Formula; Symmetry; System; Method; Remark; Result; experimental value
K5AuCl4; #12; -; DFT-PBEsol; -; "transverse speed of sound in a polycrystal 1.776 km/s; elastic Debye temperature 186.3 K"; -
BaSr2Zn; P4mm; (110) surface, 11.4 Å film; DFT-r2SCAN; -; theoretical band gap 0.00 eV; -
Ba5AgZn4; #123; -; DFT-HSE06; -; theoretical band gap 0.00 eV; -
(010) AgCdInS3 surface; #8; 8.1 Å thick; DFT-HSE06; -; theoretical smallest direct gap 2.310 eV; -
gallium monosulfide; #166; Ge dopant on a Ga site, 1 of 14 replaced; r2SCAN+D3(BJ); -; substitution energy 2.31 eV; -
Ni5Si; #189; Ag dopant on a Ni site (next to 9 Ni and 3 Si), 1 of 30 replaced; DFT-r2SCAN; -; density of states within about 0.4 eV of the Fermi level 1.234 states/eV per atom; -
ZrTi3Nb3; -; (001) film, about 15 Å thick (on the ordered crystal's own axes), with Hf for the outermost Zr; DFT-HSE06; -; density of states within about 0.2 eV of the Fermi level 1.038 states/eV per atom; -
PtCuAl4; C2/m; (100) surface, 6.7 Å film; PET-OMat-S (machine-learned potential); -; surface energy 1.15 J/m²; -
Cd7S5Se2; I-4m2; Br substituting for Se, 1 in 4; DFT-HSE06; -; "theoretical widest gap near the Fermi level 1.368 eV; theoretical gap between filled and empty levels 0.000 eV"; -
(0001) MgGa2 surface; #194; 13.6 Å thick; DFT-HSE06; doubtful; density of states within about 0.2 eV of the Fermi level 0.326 states/eV per atom; -
(001) Au3O4 surface; #14; 8.1 Å thick; DFT-PBEsol; -; surface energy 1.23 J/m²; -
SbSe2; #164; nanosheet, N = 5 layers; vdW-DF2; -; density of states within about 0.2 eV of the Fermi level 0.808 states/eV per atom; -
(110) V4Mo5 surface; #139; 19.4 Å thick; DFT-r2SCAN; -; work function 4.65 eV; -
Mn2ZrWO8; Cmmm; -; DFT-PBEsol; not the ground state; largest spin moment on one atom 3.304 μB; -
Ti3Ir2Ge3; P-62m; neutral Ti-on-Ir antisite, 24-atom cell; r2SCAN+SOC; doubtful: the average over energy may be far from the value at the Fermi level itself, and can even change the other way; density of states within about 0.4 eV of the Fermi level 0.638 states/eV per atom; -
Ta2WMoC4; #156; -; r2SCAN+SOC; -; theoretical band gap 0.00 eV; -
Fe3Al4; I4/mmm; (100) surface, 4.5 Å film; DFT-HSE06; doubtful: it includes the strain energy of another functional's geometry; surface energy 1.68 J/m²; -
(100) Zn3SSeTe surface; #44; 6.1 Å thick; HSE06@PBE; -; electron affinity 3.43 eV; -
Li2CoGeS4; #7; neutral S self-interstitial, 32-atom supercell; DFT-r2SCAN; -; largest shift of a host atom 0.928 Å; -
UFe2Si2; #139; -; DFT-PBEsol; -; "density of states within about 0.4 eV of the Fermi level 1.240 states/eV per atom; spin polarisation near the Fermi level 12.61 %; largest spin moment on one atom 0.413 μB"; -
Cu2AlTeSe2; #36; -; DFT-r2SCAN; -; formation energy -0.45 eV per atom; -
Mg3AuZn2; #123; -; DFT-PBEsol; -; bulk modulus 65 GPa; -
AmCl3; P63/m; -; DFT-PBEsol; -; volume 23.9 Å³ per atom; volume = 24.86 Å³/atom (diffraction)
(100) Ca2Pd3 surface; #127; 10.5 Å thick; MS-PBEl; -; work function 2.91 eV; -